DFT results

| Crystal | Space group | Case | Functional | Remark | Volume [Å³ per atom] | experiment |
|---|---|---|---|---|---|---|
| Al₄CuRu₂ | #166 | - | GAM | - | 14 | - |
| MoNb₂Ta₂P₅ | #187 | P-6m2 order with 0% unlike pairs | PET-OMAD-S (machine-learned potential) | - | 15 | - |
| NiCo₅Ir | #65 | - | MACE-MPA-0 (machine-learned potential) | - | 12 | - |
| γ-MgH₂ | #60 | -1.6% uniaxial strain along [010] | PBEsol | - | 10 | unstrained MgH2 (P42/mnm): volume 10.27 Å³/atom (diffraction) |
| CuBi | Pmma | +1% biaxial strain in the (001) plane | r2SCAN+D3(BJ) | - | 22 | - |
| Cl | I-43m | - | LDA | - | 35 | Cl (Cmce): volume 29.12 Å³/atom (160 K, diffraction) |
| Fe7Co | Pmmm | - | PBEsol | - | 11 | - |
| SnSc₆GeS₄ | #12 | - | SevenNet-l3i5 (machine-learned potential) | - | 19 | - |
| Cu3Au-type Ir₃Hf | - | - | r2SCAN | - | 15 | volume 15.23 Å³/atom (diffraction) |
| Sc4SiGe3 | Cm | Cm order | PET-OMAD-S (machine-learned potential) | - | 18 | - |
| MgHg2Zn3Te6 | Pmm2 | at 2 GPa | r2SCAN | - | 30 | - |
| ZnLi₈ | #139 | - | AM05 | - | 18 | - |
| Ba2RuHgO6 | Fm-3m | - | r2SCAN | - | 15 | - |
| Ti₆Si₂BC | #12 | -1% biaxial strain in the (001) plane | MACE-MPA-0 (machine-learned potential) | - | 14 | - |
| alpha-MgCl2 | R-3m | - | rev-vdW-DF2 | - | 22 | volume 21.88 Å³/atom (diffraction) |
| GaInAl₄P₄As₂ | #8 | +4.5% uniaxial strain along [001] | r2SCAN | - | 23 | - |
| Sr6AgIn | I4/mmm | - | MACE-MPA-0 (machine-learned potential) | - | 44 | - |
| CdCu₄Zr | #216 | - | HSE12 | - | 15 | - |
| Sn2CoNi9 | P4/mmm | - | PBEsol | - | 12 | - |
| SiC₂N₄ | #224 | +1% biaxial strain in the (001) plane | vdW-DF2 | - | 21 | - |
| C8H26Al2N4 | P-1 | - | r2SCAN+D3(BJ) | doubtful: the cell isn't fully relaxed | 8 | - |
| Cu₂SrO₃ | #59 | at 5 GPa | PBEsol | - | 12 | - |
| SrMnP | P4/nmm | - | PBEsol | - | 21 | - |
| MoNbTi₂S₈ | #25 | -1% uniaxial strain along [100] | r2SCAN+rVV10 | - | 19 | - |
| CaScSeS | R3m | - | LDA | - | 20 | - |
| IrSi2 | C2/m | - | MACE-MPA-0 (machine-learned potential) | - | 15 | - |
| Li₇Pt | #225 | +3% biaxial strain in the (001) plane | r2SCAN | doubtful | 16 | - |
| SrNa₂O₂ | #164 | - | MACE-MPA-0 (machine-learned potential) | - | 16 | - |
| C₆H₃F₃ | #15 | at 1.5 GPa | HSE06+D3(BJ) | - | 10 | C6H3F3 (C2/c) at ambient pressure: volume 11.65 Å³/atom (233 K, diffraction) |
| Nd2BiO2 | I4/mmm | - | r2SCAN | doubtful: the cell isn't fully relaxed | 22 | - |
| MoCo3Si4 | R3 | +1.5% biaxial strain in the (10-10) plane | r2SCAN | - | 12 | - |
| POI₃ | #31 | - | HSE06+D3 | - | 41 | - |